Computed values

Crystal  Space group  System  Method  Remark  Result  observed
orthorhombic In4Te3  Pnnm, orthorhombic  (100)-plane biaxial strain: -3%  r²SCAN  -  computed smallest direct gap 0.148 eV  unstrained In4Te3 (Pnnm): band gap = 0.46 eV
triclinic C4H12Br6O4Ta2  P-1, triclinic  -  HSE06+D3  -  computed smallest direct gap 3.626 eV  -
tetragonal scheelite VBiO4  -  -  r2SCANh  -  computed smallest direct gap 3.344 eV  -
cubic CoTaSi  F-43m, cubic  -  N12-SX  -  computed smallest direct gap 2.315 eV  -
CuBi2S3F  P21/m  +2% uniaxial strain along [010], other dimensions held  LDA  doubtful: the gap is so narrow that the bands may be crossed or inverted  computed smallest direct gap 0.114 eV  -
GaB3N2P2  -  ultrathin sheet  vdW-DF3-opt2  -  computed smallest direct gap 2.060 eV  -
triclinic C4H16B5NO11  P1, triclinic  ε_biax = +1.5% in the (001) plane, all other strains zero  rVV10  doubtful: the cell isn't fully relaxed  computed smallest direct gap 5.166 eV  -
Nb3TeBr7  P3m1  -  HSE06+D3(BJ)  -  computed smallest direct gap 1.534 eV  -
Rb2SrCaAsP  Pm  +3% uniaxial strain along [100], other dimensions held  PBE0  -  computed smallest direct gap 2.502 eV  -
trigonal Ti2Zr3S7Se3  P3m1, trigonal  -  HSE06+D3(BJ)  -  computed smallest direct gap 0.389 eV  -
monoclinic C12H6N2O2S2  P2_1/c, monoclinic  external pressure of 4 GPa  rVV10  -  computed smallest direct gap 0.837 eV  -
tetragonal Zr3Ba4S10  I4/mmm, tetragonal  uniaxially strained by +3% along [110], zero transverse strain  PBE0  -  computed smallest direct gap 2.235 eV; energy relative to the unstrained cell 8.077 meV/atom; uniaxial stress, positive in tension 3.190 GPa  -
monoclinic Al7GaP2As6  Pm, monoclinic  ε_biax = +2% in the (100) plane, all other strains zero  M06-2X  -  computed smallest direct gap 4.126 eV  -
tetragonal PbAgSeF  P4/nmm, tetragonal  ε_biax = +2% in the (001) plane, all other strains zero  GGA-PBEsol  -  computed smallest direct gap 1.432 eV  -
orthorhombic ZnCaSrP2  Cmc2_1, orthorhombic  (001)-plane biaxial strain: -1%  GGA-PBEsol  -  computed smallest direct gap 1.055 eV  -
rhombohedral WY6O12  R-3, rhombohedral  -1% [0001] uniaxial strain  HSE12s  -  computed smallest direct gap 4.861 eV  -
rhombohedral SrGeF6  R-3, rhombohedral  -  M05-2X  -  computed smallest direct gap 12.93 eV  -
trigonal LaBaO6I  P312, trigonal  fixed BaLuO6I cell  HSE  -  computed smallest direct gap 4.074 eV; hole mass (harmonic mean over directions) 1.351 m_e  -
orthorhombic SnRhCuSe4  Imma, orthorhombic  -  LDA  -  computed smallest direct gap 0.229 eV  -
trigonal BiMgKBr6  P312, trigonal  external pressure of 3 GPa  HSE  -  computed smallest direct gap 4.266 eV; hole mass (harmonic mean over directions) 2.251 m_e  -
orthoenstatite-type MgGeO3  -  (001)-plane biaxial strain: -1.5%  r²SCAN  -  computed smallest direct gap 3.927 eV  unstrained MgGeO3 (Pbca): optical gap = 5.68 eV (polycrystal, 295 K, diffuse reflectance)
trigonal CdB2C8N8  P-3m1, trigonal  -  HSE06+D3(BJ)  -  computed smallest direct gap 7.442 eV  -
tetragonal Li2SrSe2  I4_1/amd, tetragonal  -  r²SCAN  -  computed smallest direct gap 3.021 eV  -
triclinic ZnNa2Br2I2  P1, triclinic  -  RS-DDH  -  computed smallest direct gap 5.777 eV  -
trigonal AlGaIn4N6  P3, trigonal  +3% [11-20]/[1-100] shear strain  HSE06@PBE  -  computed smallest direct gap 1.347 eV  -
tetragonal ScK2H5  P4/mmm, tetragonal  fixed K2AlH5 cell  r²SCAN  -  computed smallest direct gap 2.392 eV  -
monoclinic Bi3Ca3As2PS3  Cm, monoclinic  -  vdW-DF-cx  -  computed smallest direct gap 1.073 eV  -
Sr5Bi2OSe  P4/mmm  -  HSE  -  computed smallest direct gap 1.452 eV  -
rhombohedral In2BaO4  R-3m, rhombohedral  fixed BaBi2O4 cell  HSE06+D3  -  computed smallest direct gap 2.052 eV; shear modulus (Hill average) 21.04 GPa; Young's modulus (Hill average) 50.50 GPa; elastic constant C11 42.43 GPa; elastic constant C12 3.96 GPa; elastic constant C13 18.13 GPa  unstrained In2BaO4 (monoclinic, P21/c): band gap = 2.8 eV (powder, diffuse reflectance)
BAsH5Br  Cmc21  -  HSE12  -  computed smallest direct gap 6.433 eV; median energy of the optical transitions 10.12 eV  -
orthorhombic BaSe2Mo2O11  Cmc2_1, orthorhombic  (010)-plane biaxial strain: +0.75%  GGA-PBEsol  -  computed smallest direct gap 2.467 eV  -
triclinic C8H6N2O2Te4  P-1, triclinic  ε_biax = +3% in the (010) plane, all other strains zero  HSEsol  -  computed smallest direct gap 0.483 eV  -